When FeCoNi3(110) (I4mm) (slab thickness = 3.5 Å) is calculated with HISS, the calculated band-gap energy is 0.00 eV.
When Sc8BiSbTe6 (Fmm2) is calculated with r²SCAN+SOC, the calculated band-gap energy is 0.00 eV.
We ran PBEsol on Ga5PSb4(010) (Imm2) (slab thickness = 10.6 Å) and found that its calculated band-gap energy is 0.41 eV.
We ran HLE16 on Cd4HgSeTe4 (Cm) and found that its calculated band-gap energy is 1.06 eV.
We ran HSE06 on BaAg2Bi2 (P2_1/m) and found that its calculated band-gap energy is 0.00 eV.
When SrOsO3 (C2/m) is calculated with PBEsol, the calculated band-gap energy is 0.00 eV.
When La2Rh2In(100) (P4/mbm) (slab thickness = 3.8 Å) is calculated with HSE12, the calculated band-gap energy is 0.00 eV.
We ran rSCAN on CsRbCd2P2 (C2/m) and found that its calculated band-gap energy is 0.46 eV.
When niobium oxide arsenate (NbAsO5) (P4/n) is calculated with HSE12+SOC, the calculated band-gap energy is 5.70 eV.
We ran LDA on Sc4Pt2Ag (R-3m) and found that its calculated band-gap energy is 0.00 eV.
When the (100) surface of CsCdInP2 (C2/m) (6.8 Å film) is calculated with HSE06, the calculated band-gap energy is 1.53 eV.
We ran mBEEF on Zr8Si (I4/mmm) and found that its calculated band-gap energy is 0.00 eV.
When Mg2ZnO3(010) (Ama2) (slab thickness = 11.9 Å) is calculated with HISS, the calculated band-gap energy is 4.53 eV.
We ran HSEsol on Cu2CdSiSe3Te (Cm) and found that its calculated band-gap energy is 1.31 eV.
We ran HSE06 on magnesium selenite (MgSeO3) (Pnma) and found that its calculated band-gap energy is 5.64 eV.
When K2MgCoH6(11-20) (P-3m1) (slab thickness = 8.6 Å) is calculated with SG4, the calculated band-gap energy is 0.00 eV.
When YCuBC(100) (P4/nmm) (slab thickness = 8.9 Å) is calculated with HISS, the calculated band-gap energy is 0.00 eV.
We ran HSE06+D3(BJ) on a 2D sheet of TaPtSe5 (Cmcm) (2L) and found that its calculated band-gap energy is 0.00 eV.
We ran r2SCAN on YIrSn(001) (Pnma) (slab thickness = 15.9 Å) and found that its calculated band-gap energy is 0.00 eV.
When MgHfNi (P-62m) is calculated with HSE06, the calculated band-gap energy is 0.00 eV.
We ran HSE06 on the (10-10) surface of LuIrAl (P-62m) (17.9 Å film) and found that its calculated band-gap energy is 0.00 eV.
In the lab, bulk BiCoO3 (tetragonal perovskite, P4mm) shows a band gap of 1.7 eV (powder, soft X-ray emission and absorption). When a (001) slab of bismuth cobaltite (BiCoO3) (Pnma) (slab thickness = 10.6 Å) is calculated with HSE12+SOC, the calculated band-gap energy is 2.04 eV.
We ran r2SCAN on BaMgO2(001) (Pnma) (slab thickness = 18.0 Å) and found that its calculated band-gap energy is 3.32 eV.
When Ti2Ge(001) (I4/mmm) (slab thickness = 14.3 Å) is calculated with r²SCAN+SOC, the calculated band-gap energy is 0.00 eV.
We ran r2SCAN on VWPd4(110) (P4/mmm) (slab thickness = 3.9 Å) and found that its calculated band-gap energy is 0.00 eV.
When IrIn2 (I4/mcm) is calculated with PBEsol, the calculated band-gap energy is 0.00 eV.
We ran HSEsol on Ti2Se3 (R-3c) (remark: doubtful) and found that its calculated band-gap energy is 0.52 eV.
When a (110) slab of Y2CuGa (approximately 7 Å thick, with In on the outermost Ga sites) is calculated with PBEsol, the calculated band-gap energy is 0.00 eV.
When the (101) surface of UCuSb2 (P4/nmm) (7.8 Å film) is calculated with HSE06, the calculated band-gap energy is 0.00 eV.
When InGaSSe(100) (Pmn2_1) (slab thickness = 3.9 Å) is calculated with HISS, the calculated band-gap energy is 2.02 eV.
Experiment gives bulk Bi2Pd (phase not stated) a band gap of 0 eV (a metal, no gap). When Bi2Pd(110) (Fm-3m) (slab thickness = 9.5 Å) is calculated with HSE06, the calculated band-gap energy is 0.00 eV.
We ran HSE06 on MnCr3Al4B4 (Cm) and found that its calculated band-gap energy is 0.00 eV.